Simulation summary

crystal, symmetry, experiment, theory, volume [Å³ per atom]
Sc5AlN6, "C2/m, #12", -, SevenNet-0 (machine-learned potential), 11
HfSn3O8, "P3m1, #156", -, DFT (PBE), 30
PbGeSi10, "P1, #1", -, DFT (PBEsol), 22
In2GaAl2P5, "R3m, #160", -, DFT (PBEsol), 22
hcp Lu, -, volume 29.69 Å³/atom (diffraction), CHGNet 0.3.0 (machine-learned potential), 30
Ru5Ni, "Pmn21, #31", -, PET-OMat-S (machine-learned potential), 13
InGaAl2N4, "I-4, #82", -, r2SCAN+D3(BJ), 12
baddeleyite-type TiO2, -, volume 8.68 Å³/atom (diffraction), PET-OMAD-S (machine-learned potential), 10
CdSnSi2O7, "C2, #5", -, DFT (PBEsol), 12
TiS3, P21/m, "volume 18.12 Å³/atom (293 K, diffraction)", rVV10, 19
RbO3Br, R3m, -, r2SCAN meta-GGA, 18
H5AsP2O10, "P-1, #2", -, DFT-LDA, 9
ordered Ga0.2Al0.8P, "I-4m2, #119", -, DFT (PBE), 21
PtPdGeSi, Pmc21, -, r2SCAN meta-GGA, 16
LaPt2Si2, "P4/nmm, #129", -, PET-OMat-S (machine-learned potential), 18
TlI, Cmcm, volume 38.86 Å³/atom (diffraction), DFT-LDA, 35
ordered SnS1.5Te0.5, "R-3m, #166", -, MACE-MPA-0+D3(BJ) (machine-learned potential), 25
Ti, P6/mmm, Ti (P63/mmc): volume 17.64 Å³/atom (diffraction), MEAM (force field), 18
HfGeO4, P21/c, HfGeO4 (I41/a): volume 10.34 Å³/atom (diffraction), MACE-MPA-0+D3(BJ) (machine-learned potential), 11
ordered Zr0.5Ti0.5Se2, "P2/m, #10", volume 23.13 Å³/atom (diffraction), PBE+D3(BJ), 22
Cs2Pd2PtSe4, Fmmm, -, MACE-MPA-0 (machine-learned potential), 31
RuCuAl4, "I422, #97", -, DFT (PBE), 15
LaFeSi, P4/nmm, -, r2SCAN meta-GGA, 20
InAlO3, "R3c, #161", -, DFT (PBEsol), 10
V4MoWO16, "C2, #5", -, DFT-LDA, 12
SnPbSe2, "P4/mmm, #123", -, PET-OMAD-S (machine-learned potential), 27
Mg2AgAu, "P4/mmm, #123", -, r2SCAN meta-GGA, 18
Sn2Si3C2Ge3, "Cm, #8", -, DFT (PBE), 19
α-Sn, "Fd-3m, #227", volume 34.19 Å³/atom (diffraction), BLYP, 40
Cd4S2TeSe, "Pm, #6", -, r2SCAN meta-GGA, 29
zinc-blende GaAs, F-43m, volume 22.59 Å³/atom (diffraction), PET-MAD-S 1.6+D3(BJ) (machine-learned potential), 22
ordered Sn0.5Ge0.5Se, "Cmc21, #36", -, r2SCAN meta-GGA, 26